According to DD-RSH-CAM with spin-orbit coupling, double perovskite Cs2KBiCl6 has a theoretical band gap of 5.7 eV. Measurements on it find an optical gap of 3.35 eV (powder, diffuse reflectance).

At the r²SCAN+rVV10 level, KCu2Sb4 [C2/c] (no spin) shows a theoretical band gap of 0.0 eV.

At the DFT-r2SCAN level, MoReO6 [P4/mmm] shows a theoretical band gap of 0.0 eV.

According to DFT-HSE06, SnCl3F [C2221] has a theoretical band gap of 4.6 eV.